Within LDA, Al5NiTi2 (space group No. 3) is found to have a calculated band gap of 0.00 eV.
Within PBE, PtHfSi (space group No. 62) is found to have a V/N of 16.3 Å3/atom. In the lab, it shows a volume of 15.91 Å³/atom (diffraction).